Computed values

Formula  Space group  Case  Functional  Result  observed
FeAl  Pm-3m  +2% uniaxial strain along [001], other dimensions held  DFT (LDA)  density of states within about 0.2 eV of the Fermi energy 1.116 states/eV per atom; average Fermi velocity 3.109 10⁵ m/s; spin polarization around the Fermi energy -67.76 %; largest local magnetic moment (spin contribution) 0.706 μ_B  unstrained FeAl (Pm-3m): ordered moment = 0 μB (for Fe)
GeTa  #216  -  r2SCAN+SOC  density of states within about 0.2 eV of the Fermi energy 0.710 states/eV per atom; average Fermi velocity 4.103 10⁵ m/s  -
PbSiCS  -  sheet  DFT-PBEsol  in-plane ⟨Y2D⟩ 53.11 N/m  -
Ca3CdCl12Rb4  #229  +0.75% uniaxial strain along [001]  PET-MAD-S 1.6 (machine-learned potential)  volume 30.4 Å^3/atom  -
pyrochlore Lu2O7Ti2  #227  at 8 GPa  DFT-PBEsol  effective mass of electrons 0.92 m₀  -
alpha-GeTe  -  -  DFT-PBE  bulk modulus K 33 GPa  bulk modulus = 35 GPa (synchrotron powder XRD in a diamond anvil cell)
CoO5Rb4Y  #63  -  PBE+U  magnetization M 0.00 μ_B/atom  -
21R-CSi  #160  -1.6% biaxial strain in the (0001) plane  DFT-PBE  volume 10.2 Å^3/atom  unstrained CSi (P3m1): volume = 10.35 Å³/atom (diffraction)